Ru3Ag2Cu2 (I4mm) by SevenNet-0 (machine-learned potential) => V/N 14 A^3/atom
W6Cu7 (R-3m), +1% uniaxial strain along [1-100] by DFT (r2SCAN) => V/N 13 A^3/atom
NaGeBiTe3 (P3m1), +2% uniaxial strain along [0001] by hybrid DFT (HSE06) => V/N 31 A^3/atom
CeIr3 (R-3m), -1.6% uniaxial strain along [11-20] by DFT (r2SCAN) => V/N 18 A^3/atom; vs experiment: unstrained CeIr3 (R-3m): volume 17.65 Å³/atom (diffraction)